Calculated properties

PBEsol predicts that an ordered Ga0.6Al0.4As0.6Sb0.4(010) slab (Cm) (8.3 Å thin film) has an E_surf of 0.63 J/m2. r2SCAN predicts that a ScZr8(10-10) slab (P6/mmm) (14.9 Å thin film) has a workfunction of 4.21 eV. r2SCAN+D3(BJ)-ATM gives a two-dimensional crystal of PdSe6I2 (P-1) (2 monolayers) an electron effective mass of 2.05 mₑ. HSE06 gives Nb5CrCN5 (Pm) (remark: not the ground state) an electronic density of states near the Fermi level (within about 0.4 eV) of 0.297 states/eV per atom, a spin polarization near the Fermi level of 5.46 % and a maximum site-projected spin moment of 2.845 μ_B. r2SCAN predicts that a Cd(Al) center in NbNi2Al (P63/mmc) (on 1 of 8 sublattice sites) (remark: doubtful: the average over energy may be far from the value at the Fermi level itself, and can even change the other way) has an electronic density of states near the Fermi level (within about 0.4 eV) of 0.537 states/eV per atom. HSE06 gives ordered Sn0.5Ge2.5C (Pmm2) a calculated electronic band gap of 0.00 eV. r2SCAN predicts that a Zr4Zn2S(100) slab (C2/m) (13.3 Å thin film) has a workfunction of 3.69 eV. EAM (force field) predicts that Co7Cu3 (Amm2) has a V/N of 11.3 Å^3/atom. r2SCAN+D3(BJ) gives a two-dimensional crystal of SiAsS (P-1) (4 monolayers) an ionization potential of 5.43 eV. PBEsol gives HfNi3Ge2 (P63/mmc) a heat of formation of -0.55 eV atom⁻¹. rigid-ion Morse (force field) gives LiNbO3-type MgTiO3 a single-crystal elastic constant C44 of 97.95 GPa, a VRH Poisson's ratio of 0.274, a longitudinal wave velocity of the polycrystalline aggregate of 9.266 km s⁻¹, a S-wave velocity of the polycrystalline material of 5.170 km s⁻¹ and a θ_D from elastic constants of 788.1 K. Experimentally, MgTiO3 (R-3) has a Debye temperature of 687 K (from elastic constants, from the density and sound velocities measured by Liebermann). Experimentally, MgTiO3 (ilmenite structure, R-3) has a longitudinal speed of sound of 8.38 km/s (polycrystal) and a transverse speed of sound of 4.49 km/s (polycrystal). BLYP predicts that an OsGa2(001) slab (Fddd) (6.5 Å thin film) (remark: doubtful: it includes the strain energy of another functional's geometry) has an E_surf of 1.05 J/m2.